Simulation summary

According to PBEsol, Sc6NiRu2Ir3 (C2/m) (+2% strain applied along the [010] axis) (remark: without LO-TO splitting) has a highest optical phonon frequency at Γ of 287 cm⁻¹.

According to PBEsol, CsKLi4LaAcAs4 (Cm) has a bulk modulus K of 31 GPa.

According to BEEF-vdW, Y2SiGe3 (C2221) has a volume of 21.5 Å³/atom.

When KN3 (I4/mcm) is measured, the electronic permittivity is 2.3 and the size of the birefringence is 0.14 (at 589 nm, approximate value). At the PBEsol level, KN3 (P4/mmm) shows a minimum optical phonon frequency ω_min at the Γ point (imaginary modes negative) of 87.31 cm⁻¹, a direction-averaged optical dielectric constant of 2.488, an orientationally averaged refractive index in the long-wavelength limit of 1.577 and a birefringence (ne − no) of 0.424.

According to r2SCAN+rVV10, ZnAsS (Pmn21) has a D(E) averaged from about 0.2 eV below to about 0.2 eV above EF of 0.298 states/eV per atom.

According to optB88-vdW, TaTi2Al4 (I4/mmm) has a volume of 16.3 Å³/atom.

When SiC (F-43m) is measured, the band gap is 2.3 eV. At the HSE06 level, beta-SiC shows a theoretical band gap of 2.23 eV.

According to PBEsol, CaRu2P2 (I4/mmm) has a volume of 15.6 Å³/atom.

At the r2SCAN+D3(BJ) level, Se2S (C2) (+1% isotropic strain within the (010) plane) (remark: doubtful: it relaxed to a cell whose proportions differ from the given one's by over 8%) shows a volume of 26.5 Å³/atom.

At the PBEsol level, IrPtSi2 (Pmc21) shows an E_f of -0.79 eV/atom.

According to PET-OMat-S (machine-learned potential), CaNi2Si (R-3m) (remark: without LO-TO splitting) has a highest optical phonon frequency at Γ of 376 cm⁻¹.

At the HSE06 level, ZrZn (Pm-3m) (remark: doubtful) shows a theoretical minimum vertical band gap of 0.628 eV.

According to OFR2, Au2AgSn (P4/mmm) has an E_f of -0.06 eV/atom.

At the MS1 level, Sc2PdAl3 (R-3m) (remark: doubtful: it includes the strain energy of another functional's geometry) shows an E_f of -0.75 eV/atom.

At the r2SCAN+D3(BJ)-ATM level, AlScIn2N4 (C2/m) shows an E_f of -0.81 eV/atom.

According to MACE-MPA-0 (machine-learned potential), Na2HfTeO6 (R-3) has a volume of 12.3 Å³/atom.

According to r2SCAN, AlB2-type VB2 (P6/mmm) has a D(E) averaged from about 0.4 eV below to about 0.4 eV above EF of 0.372 states/eV per atom, a polarization-averaged intraband plasma energy of 6.146 eV, a Drude ħω_p (ab-plane component) of 5.793 eV, a c-axis unscreened plasma energy of 6.797 eV, a direction-averaged ρλ of 7.257 10⁻¹⁶ Ω m² and an in-plane ρλ product of 7.955 10⁻¹⁶ Ω m².

At the r2SCAN level, CsInS2 (R-3m) shows a volume of 27.0 Å³/atom.

At the r2SCAN level, Ru2N (Pnnm) (keeping the Ru2C lattice) shows an average distance from each atom to its closest neighbor of 1.971 Å and a mean bond length between the N site and its 6 nearest neighbours of 2.041 Å.

At the HSE06 level, YTiRu2 (P4/mmm) shows a D(E) averaged from about 0.2 eV below to about 0.2 eV above EF of 0.354 states/eV per atom and an avg. Fermi velocity vF of 7.209 10⁵ m/s.

At the PBEsol level, HfRh6Ga (P4/mmm) shows a C33 of 332.1 GPa, a C44 of 153.5 GPa, a Hill-averaged Poisson ratio of 0.320, a speed of sound (longitudinal, polycrystalline) of 5.482 km/s, an aggregate shear-wave velocity VS of 2.823 km/s and a Debye temperature (elastic) of 388.5 K.

At the PBEsol+SOC level, LiSrCuF6 (P312) shows a net spin moment of 0.22 μB per atom.

According to HISS+SOC, Zn3CdSe4 (Amm2) has a minimum optical phonon frequency ω_min at the Γ point (imaginary modes negative) of 22.50 cm⁻¹.

According to PBEsol+D3(BJ)-ATM+SOC, InAlSb2 (P-4m2) has a minimum optical phonon frequency ω_min at the Γ point (imaginary modes negative) of 32.48 cm⁻¹.